{"compound": "CrMoN2", "space_group": "No. 8", "system": "biaxially strained by -1.2% in the (100) plane", "method": "PBEsol", "cell volume per atom [A^3/atom]": 8.8}
{"compound": "Mo2S3Se", "space_group": "P3m1", "system": "+2.4% uniaxial strain along [1-100]", "method": "PBE+D3(BJ)", "cell volume per atom [A^3/atom]": 18.1}
{"compound": "In2ScAlN4", "space_group": "R3m", "method": "PBEsol", "cell volume per atom [A^3/atom]": 11.2}
{"compound": "Au3Si2Zn3", "space_group": "No. 47", "system": "pressure: 8 GPa", "method": "PBEsol", "cell volume per atom [A^3/atom]": 14.7}
{"compound": "CoRh", "space_group": "No. 187", "method": "PBEsol", "cell volume per atom [A^3/atom]": 12.3}
{"compound": "NbO4V", "space_group": "No. 51", "method": "PBE", "cell volume per atom [A^3/atom]": 17.9}
{"compound": "Ge3Si2Sn", "space_group": "No. 156", "system": "biaxially strained by -0.5% in the (0001) plane", "method": "r2SCAN", "cell volume per atom [A^3/atom]": 23.4}
{"compound": "B1 zinc(II) oxide", "system": "biaxially strained by -3% in the (110) plane", "method": "PBE", "cell volume per atom [A^3/atom]": 9.9, "experimental value": "unstrained ZnO (P63mc): volume 11.90 Å³/atom (298 K, diffraction)"}
{"compound": "GeNbSiTa", "space_group": "No. 25", "system": "pressure: 10 GPa", "method": "PBEsol", "cell volume per atom [A^3/atom]": 15.3}
{"compound": "As2Ga3InSb2", "space_group": "No. 156", "system": "biaxially strained by +2.4% in the (0001) plane", "method": "AM05", "cell volume per atom [A^3/atom]": 28.6}
{"compound": "B6N5P", "space_group": "No. 8", "system": "biaxially strained by -1.5% in the (001) plane", "method": "rev-vdW-DF2", "remark": "doubtful: a label or description may not fit the structure that was computed", "cell volume per atom [A^3/atom]": 10.9}
{"compound": "MoSSe", "space_group": "No. 187", "system": "biaxially strained by +0.75% in the (0001) plane", "method": "GFN1-xTB (tight binding)", "remark": "doubtful: it relaxed to a cell whose proportions differ from the given one's by over 8%", "cell volume per atom [A^3/atom]": 19.2}
{"compound": "CoCu2Ni4Pt", "space_group": "No. 156", "method": "EAM (force field)", "cell volume per atom [A^3/atom]": 11.6}
{"compound": "Fe2Mn", "space_group": "No. 69", "method": "SevenNet-0 (machine-learned potential)", "remark": "doubtful: it relaxed to a cell whose proportions differ from the given one's by over 8%", "cell volume per atom [A^3/atom]": 11.1}
{"compound": "AgLiSe", "space_group": "No. 129", "method": "MACE-MPA-0 (machine-learned potential)", "cell volume per atom [A^3/atom]": 18.5}
{"compound": "L11 PtCo", "space_group": "R-3m", "method": "PET-OMat-S (machine-learned potential)", "remark": "not the ground state", "cell volume per atom [A^3/atom]": 13.6, "experimental value": "PtCo (P4/mmm): volume 13.34 Å³/atom (diffraction)"}
{"compound": "MnFeNi2", "space_group": "Pmm2", "method": "PBEsol", "cell volume per atom [A^3/atom]": 10.6}
{"compound": "orthorhombic tridymite (silicon dioxide)", "space_group": "No. 20", "method": "PBEsol", "cell volume per atom [A^3/atom]": 15.4, "experimental value": "volume 15.08 Å³/atom (diffraction)"}
{"compound": "Ag2AlInTe4", "space_group": "No. 82", "system": "biaxially strained by +0.8% in the (001) plane", "method": "PBE", "cell volume per atom [A^3/atom]": 33.2}
{"compound": "LaCu2Si", "space_group": "R-3m", "method": "PBE", "cell volume per atom [A^3/atom]": 19.0}
{"compound": "NiP5Pd4Sr4", "space_group": "No. 63", "method": "PBE", "cell volume per atom [A^3/atom]": 20.1}
{"compound": "AsIn3PSb", "space_group": "No. 44", "method": "PBEsol", "cell volume per atom [A^3/atom]": 29.3}
{"compound": "AsGaInN", "space_group": "No. 156", "system": "biaxially strained by +1% in the (0001) plane", "method": "PBEsol", "cell volume per atom [A^3/atom]": 19.1}
{"compound": "CHf6N5", "space_group": "No. 164", "system": "-1% [1-100] uniaxial strain", "method": "r2SCAN", "cell volume per atom [A^3/atom]": 11.6}